Q: What does optB88-vdW give for orthorhombic La<sub>3</sub>Pd<sub>4</sub>Pb<sub>4</sub> (Immm) (remark: doubtful: it includes the strain energy of another functional's geometry)?
A: The formation energy is -0.5 eV per atom.

Task: estimate the r2SCAN meta-GGA result for tetragonal MoNi<sub>2</sub>Cu (P4/mmm).
Answer: formation energy 0.0 eV per atom

Q: What does MS0 give for La2As4O8BrCl (I4/mmm) (remark: doubtful: it includes the strain energy of another functional's geometry)?
A: The formation energy is -1.8 eV per atom.

Q: What does MS-B86bl give for cubic SrVF<sub>6</sub> (Fm-3m)?
A: The formation energy is -3.2 eV per atom.

Task: estimate the HSE06 hybrid DFT result for trigonal CaBiAsO<sub>6</sub> (P312).
Answer: formation energy -1.6 eV per atom

Task: estimate the RPA@r2SCAN result for hexagonal Ti<sub>4</sub>AlC<sub>2</sub>Se (P-6m2).
Answer: formation energy -0.9 eV per atom

Q: What does PET-OMat-S (machine-learned potential) give for trigonal SnSi<sub>5</sub>Ge<sub>6</sub> (P3m1)?
A: The formation energy is 0.1 eV per atom.

Q: What does SevenNet-0 (machine-learned potential) give for triclinic C<sub>14</sub>H<sub>14</sub>Cl<sub>2</sub>N<sub>2</sub>OZn (P-1) (remark: doubtful: it includes the strain energy of another functional's geometry)?
A: The formation energy is -0.3 eV per atom.

Q: What does DFT (PBEsol) give for tetragonal Ni<sub>2</sub>FeCo (I-4m2)?
A: The formation energy is 0.0 eV per atom.

Task: estimate the DFT (PBEsol) result for trigonal In<sub>3</sub>PAsSb (P3m1).
Answer: formation energy -0.1 eV per atom

Task: estimate the vdW-DF-C09 result for rhombohedral Mn<sub>2</sub>Se<sub>3</sub> (R-3) (remark: doubtful: it includes the strain energy of another functional's geometry).
Answer: formation energy -0.4 eV per atom

Task: estimate the r2SCAN meta-GGA result for monoclinic AgGaOS (P2<sub>1</sub>/c).
Answer: formation energy -1.0 eV per atom

Q: What does OFR2 give for tetragonal Fe<sub>6</sub>TlSn (P4/mmm) (remark: doubtful: it includes the strain energy of another functional's geometry)?
A: The formation energy is 0.3 eV per atom.

Q: What does HSE06 hybrid DFT give for Zr2AuGa3 (R-3m) (remark: doubtful: it includes the strain energy of another functional's geometry)?
A: The formation energy is -0.6 eV per atom.

Task: estimate the DFT (PBEsol) result for rhombohedral magnesium titanate (R32) (R32-type order, 12% pairs of dissimilar atoms).
Answer: formation energy -2.9 eV per atom
Experimentally, MgTiO3 (R-3) has a formation enthalpy of -1570 kJ/mol (298 K, Kubaschewski's thermochemical tables).

Q: What does DFT (PBEsol) give for PtRh5Al6 (Cmmm)?
A: The formation energy is -1.1 eV per atom.

Q: What does optB88-vdW give for orthorhombic Ca<sub>2</sub>Ru<sub>2</sub>Zn (Immm) (remark: doubtful: it includes the strain energy of another functional's geometry)?
A: The formation energy is -0.2 eV per atom.

Task: estimate the PET-OMat-S (machine-learned potential) result for Cs2MgPbP2 (P-4m2).
Answer: formation energy -0.3 eV per atom

Q: What does r2SCAN meta-GGA give for tetragonal manganese antimonate (P4<sub>2</sub>/mnm) (remark: not the ground state)?
A: The formation energy is -1.8 eV per atom.

Q: What does PET-OMat-S (machine-learned potential) give for Y3Sb2Bi (P-3m1)?
A: The formation energy is -1.1 eV per atom.

Task: estimate the DFT (PBEsol) result for palmierite-type Ba3Nb2O8 (R-3m).
Answer: formation energy -3.0 eV per atom

Q: What does rVV10 give for triclinic C<sub>6</sub>H<sub>8</sub>N<sub>3</sub>O<sub>5</sub>Re (P-1)?
A: The formation energy is -0.6 eV per atom.

Q: What does r2SCAN meta-GGA give for trigonal HfV<sub>3</sub>In<sub>2</sub>C<sub>2</sub> (P3m1)?
A: The formation energy is -0.5 eV per atom.

Q: What does DFT-LDA give for monoclinic ordered Al<sub>0.125</sub>In<sub>0.375</sub>Ga<sub>0.5</sub>As<sub>0.75</sub>Sb<sub>0.25</sub> (Pm) (remark: doubtful: it includes the strain energy of another functional's geometry)?
A: The formation energy is -0.2 eV per atom.

Q: What does PET-OMAD-S (machine-learned potential) give for Cd4Hg3Se3Te4 (R3m)?
A: The formation energy is -0.3 eV per atom.

Task: estimate the HSE06 hybrid DFT result for Cu2InGaTe4 (I-42m) (remark: doubtful: it includes the strain energy of another functional's geometry).
Answer: formation energy -0.4 eV per atom

Q: What does HSE06 hybrid DFT give for rhombohedral La<sub>2</sub>PbHfO<sub>6</sub> (R3)?
A: The formation energy is -3.1 eV per atom.

Task: estimate the BEEF-vdW result for rhombohedral Ga<sub>3</sub>Al<sub>5</sub>N<sub>7</sub>As (R3m) (remark: doubtful: it includes the strain energy of another functional's geometry).
Answer: formation energy -0.7 eV per atom

Task: estimate the MACE-MPA-0 (machine-learned potential) result for monoclinic MnCo<sub>2</sub>Pt<sub>8</sub> (C2/m).
Answer: formation energy -0.2 eV per atom

Task: estimate the SCAN+rVV10 result for Ti2Mn2Ir2AlGe (P-4m2) (remark: doubtful: it includes the strain energy of another functional's geometry).
Answer: formation energy -0.8 eV per atom

Q: What does HSE06 hybrid DFT give for FePd4Mn4 (C2/m) (remark: not the ground state; doubtful: it includes the strain energy of another functional's geometry)?
A: The formation energy is -0.4 eV per atom.

Task: estimate the WC result for tetragonal Zn<sub>4</sub>O<sub>3</sub>Se (I-42m) (remark: doubtful: it includes the strain energy of another functional's geometry).
Answer: formation energy -1.2 eV per atom